First-principles data

KEuSiS4 [P21] was studied in r2SCAN+D3, where its spin magnetic moment μS on the europium atom equals 6.34 μB.
Within HSE, B1 LiBr is found to have a volume of 20.6 A^3/atom. Experiment gives LiBr (Fm-3m) a volume of 20.81 Å³/atom (diffraction).
bcc Ta was studied in vdW-DF3-opt2, where its volume equals 17.9 A^3/atom. Measurements on it find a volume of 18.06 Å³/atom (diffraction).
spinel FeCr2S4 [Fd-3m] was studied in HSE06+D3 (remark: D3 may have made this false), where its a equals 9.966 Å. When it is measured, a = 9.998 Å (spinel).